At the HSE06 level, Cd₄SeSTe₂ (Aem2, no. 39) shows an average volume per atom of 31.0 A^3/atom.
According to r²SCAN+D3(BJ), C20H18 (C2) (+2.4% biaxial strain in the (001) plane) has an average volume per atom of 8.9 A^3/atom. Experiment gives unstrained C20H18 (C2) a volume of 9.16 Å³/atom (130 K, diffraction).
According to SevenNet-0 (machine-learned potential), Al₃GaP₄ (P-43m, no. 215) has an average volume per atom of 20.9 A^3/atom.
According to MACE-MPA-0 (machine-learned potential), SrZnGe2O6 (R-3) has an average volume per atom of 13.7 A^3/atom.
At the r²SCAN+SOC level, CuPt₂ (Fd-3m, no. 227) shows an average volume per atom of 16.2 A^3/atom.
At the HSE06 level, NbTlBa₂O₆ (I4/m, no. 87) shows an average volume per atom of 14.8 A^3/atom.
According to PET-OMat-S (machine-learned potential), CoNiAg2Al6 (Amm2) has an average volume per atom of 14.7 A^3/atom.
According to r²SCAN, Tl₂WMoO₈ (Cmmm, no. 65) has an average volume per atom of 13.2 A^3/atom.
According to r²SCAN, Mo₅MgSe₈ (F-43m, no. 216) has an average volume per atom of 21.6 A^3/atom.
At the vdW-DF3-opt2 level, Pt₅La₂Si₂ (P4/mmm, no. 123) shows an average volume per atom of 18.6 A^3/atom.
At the r²SCAN+D3(BJ) level, Ti₂TaS₂Se₄ (Cm, no. 8) (-0.5% isotropic strain within the (001) plane) shows an average volume per atom of 20.9 A^3/atom.
According to HSE06, NiRbCsCl₅ (Imm2, no. 44) has an average volume per atom of 32.8 A^3/atom.
At the GGA-PBEsol level, RbBrF (I4/mmm, no. 139) shows an average volume per atom of 26.2 A^3/atom.
According to r²SCAN, Ta₆W (I4/mmm, no. 139) has an average volume per atom of 17.8 A^3/atom.
At the GGA-PBEsol level, PbCd3S4 (Cc) shows an average volume per atom of 25.6 A^3/atom.
At the GGA-PBEsol level, Nb2Pt (I4/mcm) shows an average volume per atom of 17.3 A^3/atom.